Simulation summary

PET-MAD-S 1.6+D3(BJ) (machine-learned potential) gives As2S2Se (R-3m) (remark: without LO-TO splitting) a maximum zone-center phonon frequency (no LO-TO splitting) of 321 cm⁻¹.
HSE06 hybrid DFT gives KSnAs (P3m1, trigonal) a computed E_gap of 0.93 eV. Experiment gives KSnAs (P63mc) an optical gap of 0.65 eV (from a Tauc plot for an indirect gap, at an unstated temperature, by diffuse reflectance).
HSE06 hybrid DFT gives LuInOSe₂ (P4/nmm, tetragonal) a volume of 20.7 Å^3/atom.
DFT (PBEsol) gives YCu₄Ga₂ (I4/mmm, tetragonal) (remark: without LO-TO splitting) a maximum zone-center phonon frequency (no LO-TO splitting) of 294 cm⁻¹.
PET-OMat-S (machine-learned potential) gives ordered Hf₁.₂₅Zr₀.₇₅S (Cm, monoclinic) a ΔH_f of -1.04 eV/atom.
vdW-DF3-opt1 predicts that TlSiS3 (P-31m) (+1.5% biaxial strain in the (0001) plane) has a lowest optical phonon frequency at Γ (imaginary shown as negative) of 24.73 cm⁻¹.
DFT (PBEsol) predicts that ordered Ga₀.₂₅In₀.₇₅As (P3̄m1, trigonal) (sheared by +3% between the [11̄00] and [0001] axes) (remark: doubtful) has an electronic DOS in a window of about ±0.2 eV centered on the Fermi energy of 0.417 states/eV per atom.
SCAN+rVV10 predicts that SrNiMnZn (R3m) has an electronic DOS in a window of about ±0.2 eV centered on the Fermi energy of 0.716 states/eV per atom, an avg. Fermi velocity v_F of 3.431 10⁵ m/s, a spin polarisation of the electronic states near the Fermi level of -40.34 % and a maximum atom-resolved spin moment of 3.926 Bohr magnetons.
MACE-MPA-0 (machine-learned potential) predicts that Ca₂CrN₂ (C2/m, monoclinic) has a volume of 16.0 Å^3/atom.
PET-MAD-S 1.6 (machine-learned potential) gives In4PBiSb2 (R3m) a volume of 33.3 Å^3/atom.
optB88-vdW predicts that PtSeTe (P2₁/m, monoclinic) has an electronic DOS in a window of about ±0.4 eV centered on the Fermi energy of 0.370 states/eV per atom.
SevenNet-0 (machine-learned potential) gives NiIn₂ (P4/mmm, tetragonal) a ΔH_f of -0.15 eV/atom.